Benchmark for SnH5C2PO3 (Cc)

Volume: calculated: r2SCAN+rVV10 11.06 Å³/atom | experiment: 11.57 Å³/atom (293 K, diffraction)